According to HSE06@PBE, KLiO8I2 (R-3m) (pressurized to 5 GPa) has a calculated smallest direct gap of 3.911 eV.

According to MACE-MPA-0 (machine-learned potential), Cd2Zn2S3Se (P3m1) has a volume per atom of 24.1 Å3/atom.

According to GGA-PBEsol, ordered Ge0.25Si0.75O2 (P3) has an effective mass of electrons of 1.36 mₑ.

According to PET-OMat-S (machine-learned potential), InGa2BSb4 (P3m1) has a compression modulus of 48 GPa.

At the HSE06@PBE level, CsLiClBr (R3m) (pressurized to 0.5 GPa) shows a calculated energy gap of 5.35 eV.

According to GGA-PBEsol, ZrTa5N6 (C2/m) has an electronic DOS in a window of about ±0.4 eV centered on the Fermi energy of 0.401 states/eV per atom.

At the GGA-PBEsol level, a sheet of Sn3S5Se (remark: doubtful) shows a valence band maximum below the vacuum level of 6.40 eV.

At the r²SCAN level, InSbSe3 (R3m) (on the lattice of BiSbSe3) shows a calculated energy gap of 0.00 eV. As measured, unstrained InSbSe3 (Pnma) has a band gap of 0.92 eV (optical measurement).

At the PET-OMat-S (machine-learned potential) level, ordered Mg0.5Zn0.5Te (P3m1) ((0001) biaxial strain, ε = +2%) shows a ΔE vs. the undeformed cell of 5.501 meV per atom and a mean in-plane stress (negative in compression) of 1.357 GPa.

At the WC level, BiFeO3 (P4mm) (remark: not the ground state) shows an electronic DOS in a window of about ±0.2 eV centered on the Fermi energy of 0.301 states/eV per atom, a spin polarisation in the vicinity of the Fermi level of -29.67 % and a largest local spin magnetic moment μ_spin of 3.663 Bohr magnetons. As measured, BiFeO3 (rhombohedrally distorted perovskite, R3c) has an ordered moment of 4.11 μB (single crystal, for Fe).

At the PET-OMat-S (machine-learned potential) level, Si2CGe (Cm) (-1.2% biaxial strain in the (010) plane) shows a volume per atom of 14.9 Å3/atom.

At the PET-OMAD-S (machine-learned potential) level, CaZn2Sb2 (P-3m1) shows a volume per atom of 24.7 Å3/atom. Experiment gives it a volume of 25.50 Å³/atom (diffraction).

According to GGA-PBE, NaNbS2 (P63/mmc) (-0.75% biaxial strain in the (0001) plane) has a wavenumber of the lowest-lying optical phonon at the Brillouin zone centre (negative if imaginary) of 51.95 cm-1.

According to SevenNet-l3i5 (machine-learned potential), gamma′-Fe4C (ε_[111] = +1.5%, uniaxial) has a ΔE vs. the undeformed cell of 1.060 meV per atom and a longitudinal stress in uniaxial tension (+) or compression (−) of 2.158 GPa.

At the GGA-PBE level, PbSi5C6 (P31m) shows a volume per atom of 11.6 Å3/atom.

At the PBE+U level, Er4Eu2Al2Si7 (C2/m) shows a volume per atom of 20.7 Å3/atom.

According to GGA-PBE, ScAlN2 (R-3m) (+1% biaxial strain in the (11-20) plane) has a calculated energy gap of 0.80 eV.

According to GGA-PBE, Fe3Co2Ni (Cmmm) has a total magnetic moment per atom of 2.06 μB/atom.

At the LAK level, WSi (Cmmm) shows a formation energy of 0.34 eV atom⁻¹.

At the GGA-PBE level, GaAl2As2Sb (Cm) shows a volume per atom of 25.6 Å3/atom.

According to MACE-MPA-0 (machine-learned potential), RbLaSn2O6 (P4/mmm) has a formation energy of -2.25 eV atom⁻¹.

At the GGA-PBE level, PbMgSe2 (P3m1) (keeping the PbCdSe2 lattice) shows a wavenumber of the lowest-lying optical phonon at the Brillouin zone centre (negative if imaginary) of 31.42 cm-1.

At the PBE0@PBE level, SrAl2ZrO6 (R32) shows a calculated energy gap of 6.11 eV.

According to WC, IrCu2 (P-3m1) has a formation energy of 0.07 eV atom⁻¹.